DFT results

With PET-MAD-S 1.6+D3(BJ) (machine-learned potential), we obtain for Br2Cl3F3 (Cm) a ΔE_f of -0.55 eV atom⁻¹. With rev-vdW-DF2, we obtain for Sn2CGe (Pm) a ΔE_f of 0.52 eV atom⁻¹. With PBE, we obtain for Li2PbWO6 (P4/m) (remark: doubtful: it includes the strain energy of another functional's geometry) a ΔE_f of -1.65 eV atom⁻¹. Calculations on C40 TaSi2 (P6222) with WC yield a ΔE_f of -0.54 eV atom⁻¹. When it is measured, the formation enthalpy is -28.5 kcal/mol (hexagonal, 298 K). With revPBE, we obtain for delta-AuSn (P63/mmc) (remark: doubtful: it includes the strain energy of another functional's geometry) a ΔE_f of -0.14 eV atom⁻¹. Measurements on it find a formation enthalpy of -30.5 kJ/mol (at 273 K, by metal solution calorimetry). Calculations on TaW3Se4Te4 (P3m1) with r2SCAN (remark: doubtful: it includes the strain energy of another functional's geometry) yield a ΔE_f of -0.38 eV atom⁻¹. With PBE+U, we obtain for Ba3MnIrO6 (R-3c) a ΔE_f of -2.43 eV atom⁻¹. With PBEsol, we obtain for Mn2As (P4/nmm) (ferromagnetically ordered) (remark: doubtful) a ΔE_f of -0.13 eV atom⁻¹. Calculations on Al2AsBi (P3m1) with PBE+D3 yield a ΔE_f of -0.13 eV atom⁻¹. With PBE, we obtain for Li8SiO6 (P63cm) (remark: doubtful: it includes the strain energy of another functional's geometry) a ΔE_f of -2.13 eV atom⁻¹. With PBE, we obtain for LaZn5 (P6/mmm) a ΔE_f of -0.30 eV atom⁻¹. In the lab, it shows a formation enthalpy of -188 kJ/mol, or -0.325 eV per atom (give or take 0.039, at 298 K, by solution calorimetry in tin). With PET-OMat-S+D3(BJ) (machine-learned potential), we obtain for In2GaAlN4 (P1) (P1-type order, 56% pairs of dissimilar atoms) a ΔE_f of -0.47 eV atom⁻¹.